| formula | symmetry | system | experimental value | method | result |
|---|---|---|---|---|---|
| ordered Mg0.25Cd0.25Zn0.5O | No. 25 | - | - | B3PW91 | theoretical E_g (direct) 2.603 eV |
| LuPt5As | No. 123 | - | - | OFR2 | density of states within about 0.2 eV of the Fermi energy 0.258 states/eV per atom |
| MnOsSi2 | No. 4 | at 12 GPa | - | DFT-LDA | theoretical bandgap 0.0 eV |
| TiCoCu | I4mm | - | - | mBEEF | density of states within about 0.2 eV of the Fermi energy 0.580 states/eV per atom; average Fermi velocity 2.852 10⁵ m/s; near-E_F spin polarization -47.11 %; maximum spin magnetic moment on a single atom 1.212 μ_B |
| Ta6NbWC4N4 | No. 42 | uniaxially strained by +1% along [010] | - | DFT (PBEsol) | density of states within about 0.4 eV of the Fermi energy 0.440 states/eV per atom; elastic strain energy 1.637 meV atom⁻¹; uniaxial stress (tension positive) 4.852 GPa |
| NbAg2 | No. 191 | - | - | r2SCAN meta-GGA | density of states within about 0.2 eV of the Fermi energy 0.266 states/eV per atom; average Fermi velocity 5.666 10⁵ m/s; Voigt–Reuss–Hill shear modulus 65.95 GPa; Young's modulus (Voigt–Reuss–Hill average) 172.4 GPa; stiffness matrix element C11 255.4 GPa; stiffness matrix element C12 106.4 GPa |
| 1T-platinum(IV) sulfide | - | biaxially strained by +2% in the (10-10) plane | unstrained PtS2 (P-3m1): band gap 0.7 eV (powder, quoted from Hulliger) | HSE06+D3 | theoretical bandgap 1.3 eV |
| PdNiF6 | No. 148 | moments alternating up-down-up-down | PdNiF6 (LiSbF6 type, R-3): saturation moment per atom 0.177 μB (4.2 K, magnetization vs 1/H) | DFT-LDA | net spin moment 0.0 μB per atom |
| α-tin(II) selenide | - | +1.12% shear, axes [010] and [001] | unstrained SnSe (orthorhombic GeS type, Pnma): band gap 0.9 eV | r²SCAN+rVV10 | theoretical bandgap 0.9 eV |
| AlB4N3P2 | No. 160 | - | - | r2SCAN meta-GGA | formation energy -0.6 eV atom⁻¹ |
| pentaniobium trisilicide | No. 140 | biaxially strained by -1.2% in the (110) plane | unstrained Nb5Si3 (I4/mcm): volume 16.03 Å³/atom (diffraction) | DFT (PBEsol) | volume 16 Å3/atom |
| Hf2CrIr2CuGa2 | P-4m2 | - | - | DFT (PBEsol) | density ρ 13.77 g/cm3; ⟨d_NN⟩ 2.687 Å; unit-cell parameter a 4.397 Å; c-axis lattice parameter 6.212 Å; average distance from the Hf site to its 8 nearest neighbors 2.692 Å |